Simulation summary

Task: estimate the DFT-r2SCAN result for tetragonal TiNbN2 [P4/mmm, no. 123].
Answer: DOS within ~0.2 eV of E_F 0.432 states/eV per atom and average band velocity magnitude at E_F 8.168 10⁵ m/s

Task: estimate the DFT-PBE result for L10 CoPd (spins ferromagnetic).
Answer: cell volume per atom 13 Å3/atom

Q: What does MACE-MPA-0 (machine-learned potential) give for orthorhombic CdZn3O4 [Amm2, no. 38]?
A: The heat of formation is -1.4 eV atom⁻¹.

Task: estimate the LAK result for t-selenium (+1% biaxial strain in the (0001) plane).
Answer: conduction-band effective mass 0.27 m0

Q: What does DFT-PBEsol give for tetragonal Pb2HfSnO6 [P4/mmm, no. 123]?
A: The calculated minimum direct band gap is 2.358 eV.

Q: What does DFT-PBE give for monoclinic Ta3VO8 [P2/m, no. 10] (-2% biaxial strain in the (001) plane)?
A: The DOS within ~0.4 eV of E_F is 0.399 states/eV per atom, the spin polarization near E_F is 35.36 %, the max. atomic spin moment m_s is 1.942 Bohr magnetons and the half-trace of the in-plane stress tensor (compression negative) is -4.899 GPa.

Q: What does DFT-PBE give for spinel manganese chromite (remark: not the ground state)?
A: The max. atomic spin moment m_s is 4.337 Bohr magnetons.

Task: estimate the DFT-PBE result for monoclinic KNaH2S2 [Pm, no. 6].
Answer: calculated E_gap 2.9 eV

Task: estimate the DFT-PBEsol result for rhombohedral CdHgSTe [R3m, no. 160].
Answer: heat of formation -0.3 eV atom⁻¹

Q: What does DFT-r2SCAN give for trigonal Ca6Sb3Br2Cl [P31m, no. 157] (remark: doubtful)?
A: The hole effective mass (harmonic mean over directions) is 0.832 m0.

Q: What does DFT-HSE06 give for a 2D slab of MoSSe?
A: The calculated minimum direct band gap is 2.301 eV.

Q: What does DFT-PBE give for rhombohedral GaY4N5 [R3m, no. 160]?
A: The heat of formation is -1.2 eV atom⁻¹.

Task: estimate the DFT-PBEsol result for BaHfPCl [R3m].
Answer: heat of formation -1.2 eV atom⁻¹

Task: estimate the DFT-PBEsol result for trigonal TiSiC2 [P3m1, no. 156] (+1.6% biaxial strain in the (11-20) plane).
Answer: E(ε) − E(0) 5.106 meV per atom and half-trace of the in-plane stress tensor (compression negative) 4.910 GPa

Q: What does r²SCAN+rVV10 give for ZnSiN2 [P-6m2]?
A: The lattice parameter a is 3.154 Å, the unit cell dimension c is 5.441 Å, the ρ is 4.302 g cm⁻³, the ⟨d_NN⟩ is 1.821 Å, the shortest Si–X distance (X in the first shell) is 1.821 Å and the maximum first-shell bond length around silicon is 1.821 Å.

In experiments on Sb (R-3m), the volume is 30.20 Å³/atom (diffraction).
Task: estimate the DFT-PBEsol result for bcc antimony.
Answer: cell volume per atom 26 Å3/atom